Calculated properties

orthorhombic barium disilicate (space group Cmce)
functional: r²SCAN
volume per atom: 11 Å^3/atom
observed: BaSi2O5 (Pnma): volume = 15.05 Å³/atom (diffraction)

monoclinic AlAgTa (space group P2/m)
functional: r²SCAN
volume per atom: 17 Å^3/atom

tetragonal SnGaInZnN4 (space group I-4)
functional: r²SCAN
volume per atom: 13 Å^3/atom

α-Cr2SrO4
functional: r²SCAN+U
volume per atom: 13 Å^3/atom
observed: volume = 12.51 Å³/atom (diffraction)